Rb3TlF6 (I4/mmm): theory against experiment

Volume: calculated: PBE0 23.49 Å³/atom; r²SCAN 22.63 Å³/atom; the RPA on the volume (on PBEsol's orbitals) 22.82 Å³/atom | experiment: 20.11 Å³/atom (diffraction)